{"formula": "2H-NbSe2", "sg": "P63/mmc", "xc": "r2SCAN+D3(BJ)", "lattice constant a [Å]": 3.460, "lattice constant c [Å]": 12.54, "experiment": "a = 3.5 Å (2H, quoted as in-plane atomic spacing)"}
{"formula": "YSc3BiTe3", "sg": "Amm2, no. 38", "xc": "LDA", "volume [Å³/atom]": 25.2}
{"formula": "WC-type RuB", "case": "Ru-site Mg (MgRu), 1 in 18", "xc": "HISS", "density of states within about 0.4 eV of the Fermi level [states/eV per atom]": 0.165}
{"formula": "LiUO3", "sg": "R3c", "case": "Hg substituting for Li, 1 in 8", "xc": "r²SCAN", "remark": "doubtful: it includes the strain energy of another functional's geometry", "substitution energy [eV]": 5.31}
{"formula": "BaLaFeNbO6", "sg": "I-4, no. 82", "case": "O-site S (SO) (6-fold site), 1 in 24", "xc": "GGA-PBEsol", "substitution energy [eV]": 3.41}
{"formula": "Sc2Hf3N4", "sg": "P-3m1, no. 164", "case": "(10-10) facet, 11.0 Å film", "xc": "r²SCAN", "mean distance to the nearest neighbour [Å]": 2.161, "distance between the film's outermost nuclei [Å]": 9.854, "shortest distance between two atoms [Å]": 2.004}
{"formula": "In2AlAs3", "sg": "C2221, no. 20", "case": "(110) facet, 5.6 Å film", "xc": "PET-OMAD-S (machine-learned potential)", "surface energy [J/m2]": 0.67}
{"formula": "Pd2Ge", "sg": "P31m", "xc": "optPBE-vdW", "density of states within about 0.4 eV of the Fermi level [states/eV per atom]": 0.240}
{"formula": "ordered Cd0.5Zn0.5O", "sg": "Pna21, no. 33", "case": "(100) facet, 14.7 Å film", "xc": "MACE-MPA-0 (machine-learned potential)", "surface energy [J/m2]": 0.72}
{"formula": "LaRhGa", "sg": "P63/mmc", "case": "neutral La vacancy, 24-atom cell, from the pure elements", "xc": "SevenNet-l3i5 (machine-learned potential)", "formation energy [eV]": 3.25}
{"formula": "NiCu2Zn3", "sg": "P-3m1, no. 164", "xc": "GGA-PBEsol", "formation energy [eV/atom]": -0.15}
{"formula": "Ti2Mo3Si3", "sg": "Ibam, no. 72", "xc": "r²SCAN", "lattice constant a [Å]": 9.672, "lattice constant b [Å]": 9.718, "lattice constant c [Å]": 4.937, "density [g/cm³]": 6.697, "mean distance to the nearest neighbour [Å]": 2.535, "shortest distance between two atoms [Å]": 2.469}
{"formula": "Sr2Au4AgZn3", "sg": "P-4m2, no. 115", "case": "neutral Au vacancy (VAu) (site 3 of 3), 30-atom cell, from the pure elements", "xc": "GGA-PBEsol", "formation energy [eV]": 0.72}
{"formula": "HfZr3CN3", "sg": "P4mm, no. 99", "case": "(110) facet, 4.6 Å film", "xc": "PET-OMat-S (machine-learned potential)", "surface energy [J/m2]": 1.33}
{"formula": "Mg2GeO4", "sg": "P-3m1, no. 164", "xc": "HSE06", "volume [Å³/atom]": 11.0, "experiment": "Mg2GeO4 (Fd-3m): volume 10.01 Å³/atom (diffraction)"}
{"formula": "ScZrSnC", "sg": "P63mc, no. 186", "case": "(11-20) facet, 5.0 Å film", "xc": "GGA-PBEsol", "density of states within about 0.2 eV of the Fermi level [states/eV per atom]": 0.900}
{"formula": "SrBi2O6", "sg": "P63/mcm", "case": "(10-11) surface, 6.6 Å film", "xc": "r²SCAN", "remark": "doubtful: it includes the strain energy of another functional's geometry", "surface energy [J/m2]": 1.09}
{"formula": "CaRh2Ge2", "sg": "P4/nmm, no. 129", "case": "(100) facet, 8.4 Å film", "xc": "LDA", "density of states within about 0.2 eV of the Fermi level [states/eV per atom]": 0.441}
{"formula": "Pb6STe5", "sg": "C2/m", "xc": "LDA", "remark": "doubtful: it includes the strain energy of another functional's geometry", "formation energy [eV/atom]": -0.39}
{"formula": "Ti3MoN2", "sg": "C2/m, no. 12", "xc": "OFR2", "remark": "doubtful: it includes the strain energy of another functional's geometry", "formation energy [eV/atom]": -1.20}
{"formula": "TaAu5", "sg": "P-62m", "xc": "GGA-PBEsol", "elastic constant C33 [GPa]": 290.2, "elastic constant C44 [GPa]": 35.32, "Poisson's ratio (Hill average)": 0.377, "longitudinal speed of sound in a polycrystal [km/s]": 3.741, "transverse speed of sound in a polycrystal [km/s]": 1.663, "elastic Debye temperature [K]": 217.6}
{"formula": "Nb6WIr", "sg": "Amm2", "case": "neutral Nb vacancy (site 2 of 4), 32-atom cell, from the pure elements", "xc": "GGA-PBEsol", "formation energy [eV]": 2.58}
{"formula": "NbRuNiAl", "sg": "I-4m2, no. 119", "case": "(100) facet, 8.0 Å film", "xc": "PET-OMat-S (machine-learned potential)", "surface energy [J/m2]": 2.14}
{"formula": "Al7P4Sb3", "sg": "R3, no. 146", "case": "neutral P-on-Sb antisite defect (PSb), 42-atom cell, from the pure elements", "xc": "MS-B86bl", "remark": "doubtful: it includes the strain energy of another functional's geometry", "formation energy [eV]": -1.03}
{"formula": "La4Ge3", "sg": "I-43d", "xc": "MS-PBEl", "remark": "doubtful", "density of states within about 0.4 eV of the Fermi level [states/eV per atom]": 0.484}
{"formula": "BaCuSi", "sg": "P4/nmm, no. 129", "case": "(100) facet, 10.4 Å film", "xc": "rVV10", "work function [eV]": 3.07}
{"formula": "Cu7Ge", "sg": "Immm, no. 71", "xc": "r2SCAN+rVV10", "computed band gap [eV]": 0.00}
{"formula": "MgZr3N4", "sg": "I4/mmm, no. 139", "case": "(100) facet, 9.0 Å film", "xc": "r²SCAN", "remark": "doubtful", "work function [eV]": 2.13}
{"formula": "BaMg2AgZn", "sg": "I4mm", "xc": "r²SCAN", "volume [Å³/atom]": 26.3}
{"formula": "HfTiSnS6", "sg": "Cm, no. 8", "case": "2D sheet, 2 layers", "xc": "r²SCAN", "mean electron effective mass [m_e]": 0.57}
{"formula": "TiPt2Ga", "sg": "P63/mmc, no. 194", "xc": "r²SCAN", "density of states within about 0.2 eV of the Fermi level [states/eV per atom]": 0.477}
{"formula": "VNi2Zn", "sg": "P4/mmm, no. 123", "case": "neutral Ni vacancy (Vac_Ni), 32-atom cell", "xc": "GGA-PBEsol", "density of states within about 0.4 eV of the Fermi level [states/eV per atom]": 0.735}